First-principles data

We ran PET-MAD-S 1.6 (machine-learned potential) on Cs3RbLi2In2Br12 (R3m, #160) and found that its V/N is 33 Å3/atom.
As measured, unstrained CrVO4 (Cmcm) has a volume of 11.38 Å³/atom (diffraction). When orthorhombic CrVO4 ((010) biaxial strain, ε = +0.8%) is calculated with DFT (PBEsol) (remark: not the ground state), the V/N is 11 Å3/atom.